| Formula | Space group | Case | Theory | Mean atomic volume [A^3/atom] | measured |
|---|---|---|---|---|---|
| Al$_5$PSb$_4$ | #160 | - | r2SCAN | 27.6 | - |
| Al$_7$MgBa$_2$ | #115 | - | revTPSS | 23.7 | - |
| PtPdNi2Si2 | P4mm | - | r2SCAN | 12.6 | - |
| Sn$_3$SeS$_5$ | #156 | -0.75% biaxial strain in the (0001) plane | HSE06+D3(BJ) | 22.0 | - |
| rhombohedral Al$_4$C$_3$ | #166 | +3% uniaxial strain along [11-20] | PBEsol | 11.7 | unstrained Al4C3 (R-3m): volume 11.42 Å³/atom (diffraction) |
| In$_3$AlZn$_2$Y$_6$ | #107 | - | PET-MAD-S 1.6 (machine-learned potential) | 24.8 | - |
| Ba6SiGeO2 | Imm2 | at 2 GPa | r²SCAN+SOC | 29.6 | - |
| BeZn4S4Te | R3m | - | PBEsol | 19.8 | - |
| Ca$_2$CdSbBi | #36 | - | PBEsol | 29.2 | - |
| InAlN2 | R-3m | at 5 GPa | r2SCAN | 10.2 | - |
| Nb2WTaP4 | Fmm2, no. 42 | - | LDA | 15.1 | - |
| NiAs-type MgTe | #194 | - | r2SCAN | 26.3 | MgTe (P63mc): volume 33.00 Å³/atom (diffraction) |
| InCuNiNb | #216 | - | r2SCAN | 14.9 | - |
| Bi$_3$Sr$_4$Rb$_3$KAs | #107 | - | PET-OMat-S (machine-learned potential) | 46.6 | - |
| MoNbSeTe$_3$ | #156 | -3% biaxial strain in the (0001) plane | rVV10 | 25.0 | - |
| TiZrS$_4$ | #164 | -2.25% biaxial strain in the (0001) plane | r²SCAN+D3(BJ) | 20.1 | - |